Computed values

formula, symmetry, system, functional, result, experimental value
Sb2STe2, R3m, at 6 GPa, r²SCAN+rVV10, lowest optical phonon at the zone centre (negative if imaginary) 57.98 cm⁻¹, -
Sn₂HfTiO₆, Pmm2, -, PBE, lowest optical phonon at the zone centre (negative if imaginary) -53.06 cm⁻¹; mean electronic relative permittivity 6.378, -
YLaAl₂Si₂, Imm2, -, PET-OMat-S (machine-learned potential), lowest optical phonon at the zone centre (negative if imaginary) 96.65 cm⁻¹, -
CuPt-ordered InP₀.₅As₀.₅, -, -0.5% [0001] uniaxial strain, PBEsol, lowest optical phonon at the zone centre (negative if imaginary) 45.60 cm⁻¹, -
Y₂PbSnO₆, R-3, -, LDA, lowest optical phonon at the zone centre (negative if imaginary) 74.71 cm⁻¹, -
Pd₂Au, Immm, sheared by +6.75% between the [100] and [010] axes, PBEsol, lowest optical phonon at the zone centre (negative if imaginary) 95.24 cm⁻¹, -
S, P3121, -, PBEsol+D3, lowest optical phonon at the zone centre (negative if imaginary) 178.9 cm⁻¹, -
Li₃Hf₂Ir₃B, R3m, -, PET-OMat-S (machine-learned potential), lowest optical phonon at the zone centre (negative if imaginary) 70.61 cm⁻¹, -
α-quartz GeO2, P3221, "+3% biaxial strain in the (0001) plane, other dimensions held", PBEsol, lowest optical phonon at the zone centre (negative if imaginary) 104.7 cm⁻¹; mean electronic relative permittivity 3.074; long-wavelength refractive index (mean over directions) 1.753; birefringence (extraordinary less ordinary index) 0.021, "unstrained GeO2 (P42/mnm): electronic permittivity = 4.4 (along c); unstrained GeO2 (hexagonal, P3121): size of the birefringence = 0.04; unstrained GeO2 (quartz, P3121): refractive index = 1.735"
B₂AsSb, P3m1, biaxially strained by -2.4% in the (0001) plane, r²SCAN+rVV10, lowest optical phonon at the zone centre (negative if imaginary) 110.9 cm⁻¹, -
LiCuSi, P-62m, -, SevenNet-0 (machine-learned potential), lowest optical phonon at the zone centre (negative if imaginary) 84.92 cm⁻¹, -
GaAlNAs, P3m1, in the GaAlNP lattice, PET-OMat-S (machine-learned potential), lowest optical phonon at the zone centre (negative if imaginary) 91.60 cm⁻¹, -
Mg₂CdPAs, P3m1, "+2.4% (0001) biaxial strain, out-of-plane dimension fixed", PBE, lowest optical phonon at the zone centre (negative if imaginary) 98.56 cm⁻¹, -
ordered Sr₀.₅Ca₀.₅F₂, P4/mmm, -, PBEsol, lowest optical phonon at the zone centre (negative if imaginary) 144.9 cm⁻¹, -
Ti₂Mo₃Ni, Cm, -, MACE-MPA-0 (machine-learned potential), lowest optical phonon at the zone centre (negative if imaginary) -54.08 cm⁻¹, -
SrTiNi2Sb2, R3m, -, PET-OMat-S (machine-learned potential), lowest optical phonon at the zone centre (negative if imaginary) 74.23 cm⁻¹, -